Computed values

Crystal; Symmetry; Case; Theory; Cell volume per atom [Å³/atom]; experiment
monoclinic SbNb2PO10; #6; -; PET-OMAD-S (machine-learned potential); 13.9; -
orthorhombic AgCuO; #63; +1.5% biaxial strain in the (100) plane; PBEsol; 13.5; -
hexagonal MgCo6Ga6; #191; -; PBEsol; 12.8; -
TiNiSi2; P4/mmm; +1.5% biaxial strain in the (001) plane; LDA; 12.3; -
B2 RhAl; #221; -; PBE; 13.6; -
tetragonal Ba2TiNbO6; #123; +1% biaxial strain in the (001) plane; PBE; 13.7; -
Sr2HfZrO6; C2/m; -; PBEsol; 13.6; -
tetragonal TlCd; #123; -; LDA; 23.7; -
alpha-PtO2; #164; +1.2% biaxial strain in the (0001) plane; PBE+D3(BJ); 12.0; -
1T-SnSe2; -; -; PBEsol+D3; 24.6; volume 25.74 Å³/atom (diffraction)
trigonal Sn4CuAu3; #164; -; rSCAN; 21.8; -
trigonal TaHfN; #157; -; PET-OMAD-S (machine-learned potential); 14.0; -
rock-salt CaSe; Fm-3m; at 0.5 GPa; PBE; 26.2; -
ZrTiO4; Pmn21; +1% biaxial strain in the (001) plane; PET-MAD-S 1.6 (machine-learned potential); 19.0; -
trigonal YAl2Si2; #164; +2.4% uniaxial strain along [1-100]; r2SCAN; 20.2; unstrained YAl2Si2 (P-3m1): volume 20.06 Å³/atom (diffraction)
monoclinic CoRu; #10; -; MACE-MPA-0 (machine-learned potential); 12.5; -